| compound | symmetry | case | theory | remark | result | experiment |
|---|---|---|---|---|---|---|
| thortveitite-type Sc2Ge2O7 | C2/m | at 6 GPa | PBEsol | - | mean atomic volume 12 A^3/atom | - |
| MgSnPb3Te5 | R3m | ε = -3% along [11-20], all other strain components zero | PBEsol | doubtful: the gap is so narrow that the bands may be inverted | electron effective mass 0.18 m_0 | - |
| RuPrBa2O6 | I4/mmm | - | mBEEF | - | electronic density of states near the Fermi level (within about 0.4 eV) 0.566 states/eV per atom; spin polarization near the Fermi level -3.66 %; largest atomic spin magnetic moment 1.605 Bohr magnetons | RuPrBa2O6 (P21/c): ordered moment = 2.2 μB (powder, for Pr, 7 K, neutron diffraction) |
| BiLi3O4 | I-42m | - | PET-OMat-S (machine-learned potential) | without LO-TO splitting | highest optical phonon frequency at Γ 575 cm^-1 | - |
| MnNi2Co | I4/mmm | - | r2SCAN | doubtful: it includes the strain energy of another functional's geometry | formation energy from the elements -0.1 eV per atom | - |
| NiPdPtSi3 | Pm | - | PBEsol | - | formation energy from the elements -0.6 eV per atom | - |
| WNb | I41/amd | - | vdW-DF3-opt2 | - | theoretical E_gap 0.0 eV | - |
| RhOsLa2Si4 | Amm2 | - | PBEsol+DMFT | - | largest paramagnetic-state d-shell local moment at long times 0.000 Bohr magnetons; largest instantaneous d-shell magnetic moment 1.171 Bohr magnetons; QP mass enhancement 1.009 | - |